DFT results

germanane (germanium monohydride) (P-3m1), constrained to the SiH lattice; LDA; calculated band gap E_g: 1.45 eV
RuPSe (P2_1/c), +0.75% isotropic strain within the (001) plane; r2SCAN; E_strain: 2.286 meV/atom; ⟨σ_∥⟩ (tension positive): 2.930 GPa
VIr3 (P63/mmc); vdW-DF3-opt2; density of states within about 0.2 eV of the Fermi energy: 0.410 states/eV per atom
CdIn2GeSbAs3 (Cm); PBEsol; crystal density: 5.635 g/cc; average nearest-neighbor distance ⟨d_NN⟩: 2.543 angstrom; a: 8.668 angstrom; unit-cell edge length b: 8.663 angstrom; unit-cell edge length c: 7.346 angstrom; β angle of the conventional unit cell: 125.6 deg
TiNbMo2 (Pm); r2SCAN; electron-phonon coupling parameter: 0.675; electronic mean free path ℓ at 300 K: 4.293 nm
ordered FeAl1.5Ga0.5 (C2), ε_biax = +1% in the (001) plane, all other strains zero; CHGNet 0.3.0 (machine-learned potential) (remark: without LO-TO splitting); highest phonon wavenumber at q = 0 (without LO–TO splitting): 368 cm-1
NbZrCN (R3m); r2SCAN; cell volume per atom: 11.7 Å³ per atom
SrLa2Te2F4 (I4/mmm); LDA; calculated minimum direct band gap: 0.703 eV
Ti3Ni2PdGe3 (Amm2); r2SCAN; cell volume per atom: 14.3 Å³ per atom
cubic perovskite strontium ferrate(IV); MACE-MPA-0 (machine-learned potential) (remark: without LO-TO splitting); highest phonon wavenumber at q = 0 (without LO–TO splitting): 410 cm-1; vs expt.: highest zone-centre phonon = 559 cm⁻¹ (cubic perovskite, 300 K, far-infrared ellipsometry)
SrHOBr (P6_3mc); DD-r²SCANH; calculated band gap E_g: 7.51 eV
LiAlSe2O8 (C2/m); PBEsol; E_f: -1.39 eV atom⁻¹